Simulation summary

## TiMoS2Se2 (P3m1), -1.5% uniaxial strain along [11-20]
r²SCAN+D3(BJ) results
volume: 19.6 Å³/atom

## hexagonal Co4PtNi (P-6m2)
PET-OMat-S (machine-learned potential) results
volume: 11.9 Å³/atom

## rhombohedral Li2CaAg2As2 (R-3m)
PET-MAD-S 1.6 (machine-learned potential) results
volume: 18.8 Å³/atom

## ZrB12 (Fm-3m)
r2SCAN results
volume: 7.8 Å³/atom
measured: volume 7.82 Å³/atom (293 K, diffraction)

## SmB5C (P4mm), -0.5% biaxial strain in the (001) plane
SevenNet-l3i5 (machine-learned potential) results
volume: 9.7 Å³/atom

## triclinic C44H34N2S6 (P-1)
rVV10 results
volume: 10.0 Å³/atom

## monoclinic Pb3As2O8 (C2/m)
rev-vdW-DF2 results
remark: doubtful: it relaxed to a cell whose proportions differ from the given one's by over 8%
volume: 15.2 Å³/atom
measured: Pb3As2O8 (P21/c): volume 15.04 Å³/atom (diffraction)

## tetragonal Cs2Sr2PAs (P4mm)
r2SCAN results
volume: 40.4 Å³/atom

## Co4Cu3 (I4/mmm)
PBEsol results
volume: 10.8 Å³/atom

## monoclinic C7H3F2P (P2_1/m)
rVV10 results
volume: 12.8 Å³/atom

## monoclinic Bi6Se4S2Te3 (C2/m)
HSE06+D3 results
volume: 30.4 Å³/atom

## monoclinic Mo2WGa3O12 (C2/m)
SevenNet-l3i5 (machine-learned potential) results
volume: 11.1 Å³/atom

## tetragonal Ti4NiAu3 (P4/mmm)
MACE-MPA-0 (machine-learned potential) results
volume: 16.3 Å³/atom

## tetragonal In3PSb2 (P4/mmm)
HSE06 results
volume: 24.5 Å³/atom

## monoclinic C6F4I2 (P2_1/c), (001)-plane biaxial strain: -1%
rVV10 results
volume: 17.2 Å³/atom
measured: unstrained C6F4I2 (P21/c): volume 17.39 Å³/atom (180 K, diffraction)

## tetragonal NiCo2Ge2 (P4/mbm), under 5 GPa
r2SCAN results
volume: 11.6 Å³/atom

## cubic Zr12In2BiPb (Fm-3)
PET-MAD-S 1.6 (machine-learned potential) results
volume: 22.9 Å³/atom

## monoclinic Ag4Cd2SiGeS8 (Pm), (001)-plane biaxial strain: +2%
r2SCAN results
volume: 22.9 Å³/atom

## rhombohedral Sc2C3N6 (R-3c), under 5 GPa
PET-OMAD-S (machine-learned potential) results
volume: 12.4 Å³/atom

## triclinic Al4TeSeS2 (P1)
r²SCAN+D3(BJ) results
volume: 25.2 Å³/atom

## orthorhombic ZnSnO2 (Imma)
MACE-MPA-0+D3(BJ) (machine-learned potential) results
volume: 17.2 Å³/atom

## monoclinic C22H12S2 (P2_1), under 2 GPa
SevenNet-0+D3(BJ) (machine-learned potential) results
volume: 8.9 Å³/atom
measured: C22H12S2 (P21) at ambient pressure: volume 10.66 Å³/atom (293 K, diffraction)

## trigonal InAl3As2Sb2 (P3m1)
rMS-RPBEl results
volume: 28.0 Å³/atom

## trigonal InTe2 (P-3m1)
r2SCAN results
volume: 30.7 Å³/atom